First-principles data

Zr3Co2Cu3 (P-62m, hexagonal) (uniaxially strained by -1.5% along [0001]) was studied in DFT-PBEsol, where its average volume per atom equals 15.2 Å³/atom.

Within DFT-PBEsol, Mg5Hg2Se7 (R3m, rhombohedral) is found to have an average volume per atom of 27.0 Å³/atom.

GaSiP (R3m, rhombohedral) was studied in SCAN, where its average volume per atom equals 20.1 Å³/atom.

Within DFT-PBEsol, TiNb6In (Amm2, orthorhombic) (under an applied pressure of 1.5 GPa) is found to have an average volume per atom of 17.6 Å³/atom.

BeTiIrAl (F-43m) was studied in N12, where its average volume per atom equals 13.1 Å³/atom.

PuGe2 (P6/mmm, hexagonal) was studied in HISS (remark: not the ground state), where its average volume per atom equals 22.2 Å³/atom. In the lab, PuGe2 (I41/amd) shows a volume of 19.36 Å³/atom (diffraction).

C6H9N3Se2 (P21) was studied in rVV10, where its average volume per atom equals 12.9 Å³/atom.

Within optPBE-vdW, NiPtAuZn (P4/mmm, tetragonal) (non-spin-polarized) is found to have an average volume per atom of 14.8 Å³/atom.

Within DFT-PBEsol, Zr2NiSbP (P63/mmc) (+1.2% biaxial strain in the (0001) plane) is found to have an average volume per atom of 18.1 Å³/atom.

KRhS2 (R3m, rhombohedral) was studied in PET-OMAD-S (machine-learned potential), where its average volume per atom equals 19.5 Å³/atom.

Ti2V3Fe (R-3m, rhombohedral) was studied in optB88-vdW, where its average volume per atom equals 14.1 Å³/atom.

PbFBr (Cmcm, orthorhombic) (unrelaxed symmetry: Cmcm) was studied in rVV10, where its average volume per atom equals 27.2 Å³/atom. Experiment gives PbFBr (P4/nmm) a volume of 22.10 Å³/atom (diffraction).